Simulation summary

MACE-MPA-0 (machine-learned potential) run on Sr2CuSi [R3m] finished: elastic constant C44 = 6.96 GPa, Poisson's ratio (Hill average) = 0.276
r2SCAN+rVV10 run on Ni2Te [Cmcm], +0.5% isotropic strain within the (010) plane finished: volume = 17.3 Å³ per atom
HISS run on RhCdAuZn3 [I4/mmm] finished: volume = 15.5 Å³ per atom
DFT-HSE06 run on ScRhCuAl [F-43m] finished: lowest optical phonon at the zone centre (negative if imaginary) = 113.5 cm⁻¹
PET-OMat-S (machine-learned potential) run on MoRh3Ga2 [P4/mmm] (remark: without LO-TO splitting) finished: top optical phonon = 230 cm⁻¹
DFT-PBEsol run on BaMgSbF [P4/nmm] finished: calculated smallest direct gap = 1.157 eV
DFT-PBEsol run on KRbLaSbSe4 [P2/m] finished: volume = 31.0 Å³ per atom
DFT-HSE06 run on ordered ZnS0.5Te0.5 [P3m1], -1.2% isotropic strain within the (11-20) plane finished: calculated band gap = 1.17 eV [measured: unstrained ZnS0.5Te0.5 (alloy): band gap 2.36 eV]
r2SCAN+rVV10 run on Sr4SnSi2GeO12 [P1] finished: hole mass (harmonic mean over directions) = 3.228 m_e, energy of mixing from Sr2SiGeO6 and Sr2SnSiO6 in the P21 structure = 3.394 meV/atom
DFT (LDA) run on PdPtAuCu2 [Cm] finished: density of states within about 0.4 eV of the Fermi level = 0.598 states/eV per atom
SevenNet-0 (machine-learned potential) run on VTlF3 [Pm-3m] finished: elastic Debye temperature = 232.1 K
DFT-PBEsol run on AgNi5 [Cmmm] finished: volume = 11.4 Å³ per atom
DFT-r2SCAN run on scheelite-type CaMoO4 [I41/a], +1% biaxial strain in the (110) plane finished: calculated smallest direct gap = 3.787 eV [measured: unstrained CaMoO4 (tetragonal scheelite, I41/a): band gap 3.79 eV (powder, UV-vis diffuse reflectance)]
r2SCAN+D3(BJ) run on SiTe [Cmc21], -1% isotropic strain within the (010) plane finished: longest distance from Si to its first shell of neighbours = 2.525 Å, strain normal to the (010) plane = 0.935 %
optB88-vdW run on Hf5AlN4 [I4/m], at 6 GPa finished: calculated band gap = 0.00 eV
HISS run on Cs2MgI2Cl2 [I4/mmm], -0.75% uniaxial strain along [100] finished: calculated band gap = 5.05 eV